Calculated properties

Crystal & Symmetry & Case & Theory & Remark & Result & expt. \\
\hline
wolframite-type indium orthoniobate & - & - & HSE06@PBE & - & theoretical bandgap energy 4.93 eV & - \\
tetragonal IrCu$_3$ & I4/mmm, tetragonal & lattice parameters set to NiCu$_3$ values & PBE & - & theoretical bandgap energy 0.00 eV & - \\
lonsdaleite germanium & - & -1% [11$\bar{2}$0] uniaxial strain & PET-MAD-S 1.6 (machine-learned potential) & - & minimum optical phonon frequency ω$_{min}$ at the Γ point (imaginary modes negative) 60.97 1/cm & - \\
MgZn2O3 & Cm & +1.6% biaxial strain in the (001) plane & PBE+D4 & - & theoretical lowest direct bandgap 1.514 eV & MgZn2O3 (alloy, P63mc): band gap 3.99 eV (film, optical transmission) \\
cubic SrNbO$_3$ & - & +1.2% equibiaxial strain in (001) & SCAN & doubtful: the k-mesh, or the interpolation on it, may be too coarse & DOS at the Fermi level 0.257 states/eV per atom & - \\
hexagonal IrAgGa$_6$ & P$\bar{6}$m2, hexagonal & 2 GPa & PBE & - & electronic DOS in a window of about ±0.2 eV centered on the Fermi energy 0.391 states/eV per atom & - \\
monoclinic SnPtSSe$_3$ & Pm, monoclinic & - & PBE+D3(BJ) & - & heat of formation -0.41 eV per atom & - \\
CuSnO2 & P4mm & -2.4% biaxial strain in the (001) plane & PBE+D3(BJ) & doubtful & c 4.409 Å; ρ 5.774 g/cm^3; strain component in the direction normal to (001) 3.961 % & - \\
Cr2MoCN2 & Amm2 & at 6 GPa & PBEsol & - & DOS at the Fermi level 0.562 states/eV per atom & - \\
cubic CaCuH$_3$ & Pm$\bar{3}$m, cubic & - & PBEsol & - & heat of formation -0.39 eV per atom & - \\
hexagonal LiBeSb & P6$_3$mc, hexagonal & - & PBEsol & - & minimum optical phonon frequency ω$_{min}$ at the Γ point (imaginary modes negative) 93.76 1/cm & - \\
SnGeO4 & Pnc2 & +3% biaxial strain in the (001) plane, other dimensions held & r2SCAN & - & ΔE vs. the undeformed cell 28.65 meV per atom; average in-plane normal stress (+ tensile, − compressive) 14.12 GPa & - \\
monoclinic ordered Mg$_{0.125}$Zn$_{0.875}$O & Pm, monoclinic & - & SevenNet-l3i5 (machine-learned potential) & - & average volume per atom 12.4 Å³/atom & - \\
TaNbC2 & R-3m & +2% uniaxial strain along [11-20] & PBEsol & - & cell parameter a 3.150 Å; c 15.32 Å; ρ 11.14 g/cm^3; mean nearest-neighbour distance 2.214 Å; shortest center-to-vertex distance in the Nb coordination polyhedron 2.228 Å; largest Nb–ligand distance in the first coordination shell 2.247 Å & - \\
rhombohedral Zn$_4$SnSe$_5$ & R$\bar{3}$m, rhombohedral & - & r2SCAN & - & electronic DOS in a window of about ±0.2 eV centered on the Fermi energy 0.121 states/eV per atom & - \\
rhombohedral InAlO$_3$ & R3c, rhombohedral & -0.5% equibiaxial strain in (11$\bar{2}$0) & PBEsol & - & c 13.27 Å; ρ 6.213 g/cm^3; mean nearest-neighbour distance 1.931 Å; shortest center-to-vertex distance in the O coordination polyhedron 1.887 Å; largest O–ligand distance in the first coordination shell 2.292 Å; strain component in the direction normal to (11$\bar{2}$0) 0.327 % & - \\
monoclinic CoNiGeSi & Pm, monoclinic & - & PBEsol & - & heat of formation -0.47 eV per atom & - \\
Li8PbO6 & R-3 & - & LAK & - & average volume per atom 9.4 Å³/atom & volume 9.24 Å³/atom (diffraction) \\
Sr2HfNbO6 & P4/mmm & - & MACE-MPA-0 (machine-learned potential) & - & minimum optical phonon frequency ω$_{min}$ at the Γ point (imaginary modes negative) -121.0 1/cm & - \\
orthorhombic Rb$_2$Ni$_3$S$_4$ & Fmmm, orthorhombic & - & PBEsol & - & effective mass of electrons 1.06 mₑ & - \\
tetragonal CdSnSe$_2$ & P4mm, tetragonal & - & rev-vdW-DF2 & - & average volume per atom 27.2 Å³/atom & - \\
tetragonal ordered CsI$_{0.5}$Br$_{0.5}$ & P4/mmm, tetragonal & - & PBE & - & ρ 4.225 g/cm^3; mean nearest-neighbour distance 3.891 Å; cell parameter a 4.525 Å; c 9.070 Å; mean distance between the iodine site and the 8 closest atoms 3.986 Å & - \\
tetragonal LAH & I4$_1$/a, tetragonal & +1% [001] uniaxial strain & HSE06@PBE & - & theoretical bandgap energy 4.88 eV & - \\
ordered W$_{0.5}$Mo$_{0.5}$S$_2$ & - & 2D sheet, +2% in-plane uniaxial strain perpendicular to the shortest lattice vector & PBEsol & - & theoretical lowest direct bandgap 1.724 eV & - \\
RuCo2Cu & Cm & - & PBEsol & - & electronic DOS in a window of about ±0.2 eV centered on the Fermi energy 1.255 states/eV per atom; average v$_F$ 2.345 10⁵ m/s; spin polarization near the Fermi level -29.40 %; highest spin moment of any atom 1.620 Bohr magnetons & - \\
monoclinic Mn$_3$FeNi$_3$O$_8$ & C2/m, monoclinic & - & PBE+U & - & net magnetization 0.09 Bohr magnetons per atom & - \\
orthorhombic TiCoCu$_2$ & Pmmm, orthorhombic & ε = +1.5% along [100], all other strain components zero & MACE-MPA-0 (machine-learned potential) & - & ΔE vs. the undeformed cell 1.552 meV per atom; stress along the uniaxial loading direction (positive for tension) 2.564 GPa & - \\
Ga2InN3 & P-3m1 & +2% uniaxial strain along [11-20] & PBE & - & cell parameter a 3.123 Å; c 7.677 Å; ρ 7.486 g/cm^3; mean nearest-neighbour distance 2.150 Å; shortest center-to-vertex distance in the In coordination polyhedron 2.309 Å; largest In–ligand distance in the first coordination shell 2.315 Å & - \\
M'-type yttrium orthotantalate & - & -0.8% [100] uniaxial strain & PBE & - & average volume per atom 12.6 Å³/atom & unstrained YTaO4 (P2/c): volume 12.25 Å³/atom (diffraction) \\
trigonal ordered In$_{0.25}$Ga$_{0.75}$Se$_{0.625}$S$_{0.375}$ & P3m1, trigonal & ε = +1.6% along [11$\bar{2}$0], all other strain components zero & PBE+D3(BJ) & - & hole conductivity effective mass (directional harmonic mean) 0.239 mₑ; ΔE vs. the undeformed cell 1.501 meV per atom; stress along the uniaxial loading direction (positive for tension) 1.350 GPa & - \\
trigonal ordered Ga$_{0.5}$Al$_{0.5}$As$_{0.5}$Sb$_{0.5}$ & P3m1, trigonal & sheared by +3.6% between the [1$\bar{1}$00] and [0001] axes & PET-OMAD-S (machine-learned potential) & - & minimum optical phonon frequency ω$_{min}$ at the Γ point (imaginary modes negative) 49.34 1/cm & - \\
tetragonal ordered Sr$_{0.5}$Ca$_{0.5}$ZrO$_3$ & P4/mmm, tetragonal & - & SevenNet-0 (machine-learned potential) & - & average volume per atom 14.6 Å³/atom & - \\